Calculated properties

V₂MoO₈ (Cmm2, #35); r²SCAN; a-axis lattice constant 3.656 Å; lattice parameter b 19.21 Å; c 4.070 Å; ρ 3.785 g/cm3; mean nearest-neighbour distance 1.729 Å [measured: a = 3.62, b = 19.4, c = 4.13 Å (diffraction, on the paper's own axes)]
NiTaNb₂W₄ (C2/m, #12); r²SCAN; a-axis lattice constant 5.512 Å; lattice parameter b 9.022 Å; c 5.497 Å; ρ 14.99 g/cm3; mean nearest-neighbour distance 2.747 Å; β (conventional cell) 109.8 °